Computed values

Q: What does r2SCAN+rVV10 give for cotunnite-type Br2Pb?
A: The volume is 30.2 Å³/atom.
As measured, it has a volume of 30.32 Å³/atom (diffraction).

Task: estimate the r²SCAN result for tetragonal K3NaSe8Sn3 (space group P4/nbm).
Answer: volume 31.2 Å³/atom